Q: What does MACE-MPA-0 (machine-learned potential) give for CoAuGa2Al2 intermetallic (R-3m)?
A: The formation energy from the elements is -0.3 eV/atom.

Q: What does PBEsol give for NiPt3GeSi3 (Pm)?
A: The density of states within about 0.2 eV of the Fermi energy is 0.306 states/eV per atom.

Task: estimate the PBE+D3(BJ) result for TiPtTe4 (titanium platinum telluride) (P2/m).
Answer: volumetric mass density 8.192 g/cm3, mean nearest-neighbour distance 2.723 Å, a 5.812 Å, unit-cell edge length b 3.915 Å, cell parameter along the c axis 6.710 Å and interaxial angle β in the conventional cell 90.48 degrees

Task: estimate the LDA result for rhombohedral Bi2Te3 (R-3m).
Answer: atomic volume 33 Å^3/atom
In the lab, Bi2Te3 (R-3m) shows a volume of 33.95 Å³/atom (diffraction).

Q: What does PBE give for W2CoC2 (tungsten cobalt carbide) (P4/mbm)?
A: The a is 5.277 Å and the cell parameter along the c axis is 3.667 Å.

Q: What does MACE-MPA-0 (machine-learned potential) give for YIn2Ga9N12 (yttrium indium gallium nitride) (P1) (+3% (010) biaxial strain, out-of-plane dimension fixed)?
A: The E_strained − E_unstrained is 20.38 meV/atom and the mean in-plane stress (negative in compression) is 7.903 GPa.

Q: What does PBE give for CuVAsO6 (Cc)?
A: The largest single-site spin moment (m_max) is 0.596 μB.

Q: What does LDA give for an ultrathin sheet of ordered Hf0.5Zr0.5S2?
A: The electron affinity χ is 5.5 eV.

Task: estimate the PET-MAD-S 1.6 (machine-learned potential) result for cubic perovskite PbMoO3.
Answer: atomic volume 13 Å^3/atom

Q: What does PBEsol give for Pb2SbBr (P3m1) (+1.5% isotropic strain within the (0001) plane)?
A: The calculated band gap E_g is 0.4 eV.

Task: estimate the PBE result for MnCu2 intermetallic (Pnma).
Answer: density of states within about 0.4 eV of the Fermi energy 0.631 states/eV per atom and largest single-site spin moment (m_max) 3.246 μB

Task: estimate the PBE result for Pb6SeS5 (C2/m) (-1.5% isotropic strain within the (010) plane).
Answer: atomic volume 27 Å^3/atom

Task: estimate the SevenNet-0+D3(BJ) (machine-learned potential) result for ordered HgSe0.25Te0.75 (P-43m) (uniaxial strain ε = -3.6% along [111]).
Answer: atomic volume 33 Å^3/atom

Task: estimate the SevenNet-l3i5 (machine-learned potential) result for trigonal tellurium (P3_121).
Answer: atomic volume 35 Å^3/atom
In experiments on it, the volume is 33.77 Å³/atom (diffraction).

Task: estimate the LAK result for ordered In1.5Al1.5N2As (P3m1) (+1.5% isotropic strain within the (0001) plane).
Answer: calculated band gap E_g 0.0 eV

Q: What does PBEsol give for YSi2NbO8 (I-4) (-0.75% biaxial strain in the (100) plane)?
A: The hole conductivity effective mass (directional harmonic mean) is 1.419 m_e, the E_strained − E_unstrained is 1.409 meV/atom and the mean in-plane stress (negative in compression) is -2.757 GPa.

Q: What does LDA give for CdCl2-type nickelous iodide (remark: not the ground state)?
A: The atomic volume is 27 Å^3/atom.

Q: What does MS2 give for VTiSi2 (vanadium titanium silicide) (Cmmm) (uniaxial strain ε = +1.5% along [001])?
A: The atomic volume is 14 Å^3/atom.

Task: estimate the LDA result for ordered In0.5Al0.5As0.5Sb0.5 (P3m1) (-0.75% isotropic strain within the (10-10) plane).
Answer: E_strained − E_unstrained 1.122 meV/atom and mean in-plane stress (negative in compression) -0.872 GPa

Task: estimate the rigid-ion Morse (force field) result for barium zirconium oxide (I4/mcm) (remark: doubtful).
Answer: atomic volume 15 Å^3/atom
Measurements on BaZrO3 (Pm-3m) find a volume of 14.73 Å³/atom (diffraction).

Q: What does PBEsol give for RuCoNi2 intermetallic (R3m)?
A: The net magnetization is 0.5 Bohr magnetons per atom.

Task: estimate the PBE result for NiAs-type MoN (P63/mmc) (+1.5% biaxial strain in the (0001) plane).
Answer: a 2.898 Å, cell parameter along the c axis 5.642 Å, volumetric mass density 8.900 g/cm3, mean nearest-neighbour distance 2.188 Å, shortest N–neighbor distance in the first coordination shell 2.188 Å and maximum distance from N to its first-shell neighbors 2.188 Å
Experimentally, unstrained MoN (hexagonal) has a density of 9.18 g/cm³ (theoretical (full) density).

Task: estimate the rSCAN result for ReO3-type tungstia (+1.5% (001) biaxial strain, out-of-plane dimension fixed).
Answer: calculated band gap E_g 0.5 eV
In the lab, WO3 (P21/c) shows a band gap of 2.8 eV (n-type).

Task: estimate the HSE06 result for BaFeO3 (barium iron oxide) (Pm-3m) (ferromagnetic (110) planes stacked antiferromagnetically).
Answer: calculated band gap E_g 0.0 eV